| Crystal | Symmetry | Theory | E$_{form}$ [eV per atom] | experimental value |
|---|---|---|---|---|
| SrZn$_{2}$O$_{3}$ (strontium zinc oxide) | No. 71 | DFT (r2SCAN) | -2.1 | - |
| KAuPo | No. 109 | r2SCAN+rVV10 | -0.5 | - |
| CsGaCl4 | Pnma | r2SCAN+rVV10 | -1.8 | - |
| Th$_{2}$MgCu$_{2}$P$_{4}$ (thorium magnesium copper phosphide) | No. 166 | DFT (r2SCAN) | -1.0 | - |
| Sc2Mg3Ru | P4/mmm | DFT (r2SCAN) | -0.3 | - |
| Na$_{2}$TiSi$_{4}$O$_{11}$ | No. 79 | DFT (r2SCAN) | -2.9 | - |
| Sc3Ir3GeP2 | P-62m | DFT (r2SCAN) | -1.3 | - |
| intermetallic Zr$_{2}$Hg | No. 139 | DFT (PBEsol) | -0.2 | - |
| KGaGe$_{2}$O$_{6}$ | No. 20 | DFT (r2SCAN) | -1.9 | - |
| SrCaN | R3m | r2SCAN+rVV10 | -0.8 | - |
| Ti$_{2}$Si$_{2}$N$_{5}$ | No. 166 | r2SCAN+rVV10 | -1.5 | - |
| cubic perovskite ThTaN$_{3}$ | - | DFT (r2SCAN) | -1.5 | - |
| intermetallic LiLuTl$_{6}$ | No. 225 | DFT (r2SCAN) | -0.1 | - |
| SrAl$_{2}$H$_{2}$ (strontium aluminum hydride) | No. 164 | DFT (r2SCAN) | -0.4 | - |
| IrSCl | Pmmn | r2SCAN+rVV10 | -0.6 | - |
| TlGaBr$_{2}$F$_{2}$ | No. 123 | DFT (r2SCAN) | -1.8 | - |
| intermetallic IrBe$_{3}$ | No. 223 | DFT (r2SCAN) | -0.3 | - |
| CoPtO2 | R-3m | DFT (r2SCAN) | -1.1 | - |
| CuTe (copper telluride) | No. 216 | DFT (PBE) | 0.0 | CuTe (Pmmn): formation enthalpy = -23.6 kJ/mol (powder, 298 K, emf) |
| TlAgS (thallium silver sulfide) | No. 62 | HSE06+D3 | -0.2 | formation enthalpy = -72.91 kJ/mol (298 K, EMF) |
| LaFeGe$_{3}$ (lanthanum iron germanide) | No. 107 | DFT (r2SCAN) | -0.4 | - |
| SrAuP (strontium gold phosphide) | No. 194 | DFT (r2SCAN) | -1.1 | - |
| NaAlSi$_{2}$S$_{6}$ | No. 145 | DFT (r2SCAN) | -1.0 | - |
| intermetallic Ag$_{3}$Sn | No. 139 | DFT (r2SCAN) | 0.0 | Ag3Sn (Pmmn): formation enthalpy = -16.8 kJ/mol (298 K) |